DFT results

Ra2SbBr in Fm-3m; HSEsol; volume 37 Å³ per atom
ScMnLiF7 in Cc; r2SCAN+U; volume 12 Å³ per atom
GdPt5 in P6/mmm; DFT-PBE; volume 19 Å³ per atom
Pb7Br3Cl11 in Pm; r2SCAN+rVV10; volume 27 Å³ per atom
Mg2BaTeO6 in P-31c; DFT-r2SCAN; volume 15 Å³ per atom
PtPdBr4 in R3m; HSE06+D3; volume 26 Å³ per atom
RbNaVSe3 in C2/c; r2SCAN+rVV10; volume 28 Å³ per atom
WOCl2 in C2/m; r2SCAN+rVV10; volume 19 Å³ per atom
AlAuLa in Imm2; DFT-r2SCAN; volume 24 Å³ per atom
PbZn2Sb2 in I4cm; DFT-r2SCAN; volume 26 Å³ per atom
NiSeS in Pca2_1; r2SCAN+rVV10; volume 17 Å³ per atom
Nb2CuLiSe4 in Pnnm; r2SCAN+rVV10; volume 18 Å³ per atom
SrLiF3 in Pm-3m; DFT-r2SCAN; volume 11 Å³ per atom
BiLaO2Cl2 in Pmma; r2SCANh; volume 19 Å³ per atom
SnNb2Ta in Ama2; DFT-PBE; volume 19 Å³ per atom
CuNi4YSi3 in Cmcm; DFT-r2SCAN; volume 14 Å³ per atom
VCrTeBr3 in Pmc2_1; r2SCAN+U+rVV10; volume 26 Å³ per atom
MnTiN2 in P3m1; DFT-r2SCAN; volume 11 Å³ per atom
TaCoIr6 in Fm-3m; DFT-r2SCAN; volume 14 Å³ per atom
PF3NH3 in Cm; r2SCAN+D4; volume 13 Å³ per atom
AuPbCl2F in Cmme; DFT-HSE06; volume 26 Å³ per atom
Ni2YbGe2 in I4/mmm; DFT-r2SCAN; volume 16 Å³ per atom
ScSI in P63mc; DFT-PBE; volume 32 Å³ per atom
SnRuS in P21/c; r2SCAN+rVV10; volume 18 Å³ per atom
InMg4Ca4Sr in P4/m; DFT-r2SCAN; volume 32 Å³ per atom
As2O3 in P2/c; r2SCAN+D4; volume 14 Å³ per atom [measured: As2O3 (P21/c): volume 15.74 Å³/atom (diffraction)]
GaPtPa in P-62m; DFT-PBEsol; volume 19 Å³ per atom
T-YTaO4 in I41/a; r2SCANh; volume 12 Å³ per atom [measured: YTaO4 (P2/c): volume 12.22 Å³/atom (diffraction)]
NiHgCs2Br6 in P-6m2; DFT-r2SCAN; volume 34 Å³ per atom
CdBiO2I in P2_1/m; DFT-HSE06; volume 23 Å³ per atom
Ir2Co2Fe in R-3m; DFT-r2SCAN; volume 13 Å³ per atom
V3SiB4 in R-3m; DFT-r2SCAN; volume 9 Å³ per atom